Ba4ZnGaN4(-122) slab in P-1 by r2SCAN+rVV10 -> surface energy γ 0.57 J m-2
In3SeS3(110) slab in I-43m by r²SCAN -> work function Φ 4.40 eV
Ca2PtO4 in Pbca by r²SCAN -> shear modulus G 54 GPa, Young's modulus 144 GPa
Al7O3(PO4)5 in P1 by r²SCAN -> average volume per atom 14.9 Å³ per atom
ZnAl2SnN4 in Pc by r²SCAN -> bulk elastic modulus 181 GPa
CuAl4As3Te2 in I-4m2 by HSE06 -> computed band gap 1.46 eV
Si7Se12S2 in C2 by HSE06 -> computed band gap 3.61 eV
In2GeAs in P-4m2 by r²SCAN -> magnetic moment per atom 0.00 μB/atom
NdCuSb2 in P4/nmm by r²SCAN -> average volume per atom 24.1 Å³ per atom [measured: volume = 23.15 Å³/atom (diffraction)]
LaIrSb3 in Pbcm, (111) surface by r²SCAN -> work function Φ 3.92 eV
BiSb3Te6(10-17) slab in R3m by r2SCAN+rVV10 -> surface energy γ 0.41 J m-2
Mg2CdAs2 in I4_1/acd by Boltzmann equation in r2SCAN -> relative coherence contribution to the lattice thermal conductivity at 300 K (r2SCAN) 19 %, highest-to-lowest directional ratio of lattice thermal conductivity κl at 300 K obtained by solving the BTE with r2SCAN force constants 1.18, r2SCAN BTE phonon thermal conductivity κph in the direction of poorest heat conduction at 300 K 1.24 W/m·K, r2SCAN average phonon linewidth-to-frequency ratio at 300 K 2.7 %, isotropic average of the lattice thermal conductivity tensor at 300 K (Boltzmann transport, r2SCAN meta-GGA) 1.38 W/m·K
RbSn3Sb3 in Pnma, temperature: 900, bands: hse06, carriers: electrons, doping: 19 by perturbation theory (r2SCAN) -> high-frequency dielectric constant used as input to AMSET 12.9
LiCa4Al6Ge6 in Im-3m by r²SCAN -> density ρ 3.72 g/cm^3, atomization energy per atom 3.52 eV atom⁻¹, electronic density of states at the Fermi level N(EF) 0.455 per eV per atom
Sc2MoTc3 in P6_3/mmc by r²SCAN -> magnetic moment per atom 0.00 μB/atom
CoCu2Ga2 in I4/mmm by r²SCAN -> formation enthalpy -0.11 eV atom⁻¹
BaHg2Te3 in P-62m by r2SCAN+rVV10 -> formation enthalpy -0.69 eV atom⁻¹
Zr2TiIr3BiSb2 in I-4m2, gap: G0W0, wavelength: 365, period: 100, width: 30, height: 150 by r2SCAN with the gap of G₀W₀@r2SCAN, with independent particles -> index of refraction of the film at 365 nm 3.62, film extinction coefficient at 365 nm 2.61
Cs2RbBiTe3 in P2_13 by r2SCAN+rVV10 -> formation enthalpy -0.96 eV atom⁻¹
HfTi3N4 in Pm-3m by r²SCAN -> phonon-limited resistivity at 300 K along the most conductive direction (r2SCAN) 20.90 micro-ohm cm, maximum-to-minimum directional resistivity ratio from the r²SCAN functional 1.00, r2SCAN electron-phonon resistivity at 77 K in the Ziman approximation 2.13 micro-ohm cm, temperature coefficient of resistivity (TCR) due to electron-phonon scattering at 300 K, calculated with r2SCAN 0.410 % per K, Drude momentum relaxation time at T = 300 K calculated with r²SCAN 4.0 fs, Drude plasma frequency calculated with r2SCAN 7.64 eV
NaSbSe2 in P3112, carriers: both by HSE06 with spin-orbit coupling where it matters, at 300 K -> density of states effective mass for electrons mde with the HSE06 hybrid functional 0.78 m₀, hole density-of-states effective mass (HSE06) 3.43 m₀
Mg3Hf5N8 in R-3m by r²SCAN -> bulk elastic modulus 224 GPa
Zr3TiO8 in P1 by r²SCAN -> bulk elastic modulus 198 GPa
LaSbSiO6 in P2_1/c by HSE06 -> formation enthalpy -2.54 eV atom⁻¹